Calculated properties

La10MgCd (I4/mmm) by LDA => calculated bandgap energy 0.0 eV
ordered AlAs₀.₄Sb₀.₆ (#119), +2% equibiaxial strain in (001) by r²SCANh => calculated min. direct gap 1.455 eV
Al (#225), shear strain of +2.25% between the [001] and [110] directions by r2SCAN => room-temperature resistivity 2 micro-ohm cm; vs measured: unstrained Al (fcc, Fm-3m): resistivity = 2.7 μΩ cm (bulk)
Cu₃SbS₄ (#215), ε_[111] = -2.4%, uniaxial by r2SCAN (remark: without LO-TO splitting) => ω_max(Γ) 310 cm-1; vs measured: Cu3SbS4 (I-42m): highest zone-centre phonon = 344 cm⁻¹ (film, Raman)